## Ge2C in #44
GFN1-xTB (tight binding) results
volume: 16.1 Å3/atom

## Al2InGa2As5 in #8
r²SCAN results
volume: 23.8 Å3/atom

## SiGeSb in #164
r²SCAN results
volume: 30.7 Å3/atom

## Cu3Ni3Sn2 in Fmmm
HISS+SOC results
remark: doubtful: it relaxed to a cell whose proportions differ from the given one's by over 8%
volume: 13.2 Å3/atom

## Pb3Zn2S3Te2 in R3m
PBEsol results
volume: 24.2 Å3/atom

## anatase TiO2 in I41/amd, -1.6% biaxial strain in the (001) plane
PBEsol results
volume: 11.3 Å3/atom
lab value: unstrained TiO2 (I41/amd): volume = 11.35 Å³/atom (298 K, diffraction)

## Cs2NaNbSe4 in #121
HSE06 results
volume: 36.2 Å3/atom

## AsRhF6 in R-3
PBEsol results
volume: 13.2 Å3/atom

## TiTaSi in #129
PET-OMat-S (machine-learned potential) results
volume: 16.7 Å3/atom

## ScIn3O6 in R3
PBEsol results
volume: 12.5 Å3/atom

## C15 NaPt2
MS-PBEl results
volume: 17.4 Å3/atom
lab value: volume = 17.45 Å³/atom (diffraction)

## ZnIn2TiO6 in R3, -3% uniaxial strain along [0001]
PBEsol results
volume: 11.3 Å3/atom

## In3N2P in #156, uniaxial strain ∥ [11-20]: +3%
HISS results
volume: 18.3 Å3/atom

## Pb3HgSnTe5 in #160
SG4 results
volume: 31.3 Å3/atom

## TiRu5 in #38
r²SCAN results
volume: 13.8 Å3/atom

## LiAu2SbS4 in #82
HSE12s results
volume: 22.9 Å3/atom